DFT results

Q: What does HSE06 give for orthorhombic Pd(IO3)2 (palladium(II) iodate) (Pbca)?
A: The volume is 16.4 Å³ per atom.
Measurements on it find a volume of 14.76 Å³/atom (293 K, diffraction).